Compound & Symmetry & System & Functional & Remark & Calculated energy gap [eV] & experiment \\
\hline
hexagonal AgAs$_2$LiSr$_2$ & P$\bar{6}$m2 & in the LiSr$_2$AgP$_2$ lattice & HSE & - & 1.09 & - \\
ZrTiNb2N2 & Pm & - & HISS & - & 0.00 & - \\
rhombohedral Hf$_2$RuTi$_2$ & R$\bar{3}$m & in the Ti$_2$Nb$_2$Ru lattice & HSE & - & 0.00 & - \\
MoSiB4 & Immm & on the lattice of MoAlB4 & HSE & - & 0.00 & - \\
LiF & P63/mmc & - & DFT-LDA & - & 7.80 & LiF (Fm-3m): band gap 13.7 eV (single crystal, optical absorption) \\
MgSnO3 & P21/m & - & r²SCAN & - & 2.20 & MgSnO3 (phase not stated): optical gap 3.38 eV (film, direct allowed, spray-deposited from 1:1 Mg:Sn solution, annealed at 500 C, Tauc plot) \\
orthorhombic CrIr & Pmma & - & GGA-PBEsol & - & 0.00 & - \\
trigonal BaHPZn & P3m1 & - & HSE & - & 2.15 & - \\
TaPd5 & Cmmm & +0.8% biaxial strain in the (010) plane & HSE & - & 0.00 & - \\
rhombohedral AlGeS$_2$ & R$\bar{3}$m & - & HSE & - & 0.00 & - \\
orthorhombic HfIrNiPt & Pmmm & - & DFT-LDA & - & 0.00 & - \\
PtCoO2 & R-3m & +1.5% biaxial strain in the (10-10) plane & GGA-PBEsol & - & 0.00 & unstrained PtCoO2 (delafossite 3R, R-3m): band gap 0 eV (metallic, no gap) \\
monoclinic Al$_3$As$_3$InSb & Pm & - & HSE & - & 1.37 & - \\
AlBN2 & Pmc21 & - & GGA-PBEsol & - & 3.93 & - \\
chalcopyrite CuGaSe2 & I-42d & +1.6% uniaxial strain along [100], other dimensions held & WC & doubtful: the gap is so narrow that the bands may be crossed or inverted & 0.03 & unstrained CuGaSe2 (I-42d): band gap 1.63 eV \\
thortveitite (Sc2Si2O7) & C2/m & +1.2% biaxial strain in the (001) plane & GGA-PBEsol & - & 4.39 & - \\
tetragonal Au$_4$Pt$_5$ & I4/mmm & - & DFT-LDA & - & 0.00 & - \\
rhombohedral Al$_2$Ga$_2$N$_5$Sc & R3m & +1% (0001) biaxial strain & HSE & - & 3.70 & - \\
trigonal C$_6$VZr$_5$ & P$\bar{3}$m1 & in the Ta$_5$VC$_6$ lattice & HSEsol & - & 0.00 & - \\
rock salt cadmium sulphide & Fm$\bar{3}$m & - & HSE & - & 1.23 & CdS (P63mc): band gap 2.4 eV (bulk) \\
orthorhombic BrCl$_2$IO$_4$Tl$_4$ & Fmm2 & - & HSE06+D3(BJ) & - & 1.16 & - \\
cubic CdMn$_3$Te$_4$ & P$\bar{4}$3m & - & HSE & not the ground state & 1.49 & - \\
orthorhombic SiV & Pnma & in the TiSi lattice & HSE & - & 0.00 & - \\
Ba4O3 & P-43m & - & B1WC & - & 0.64 & - \\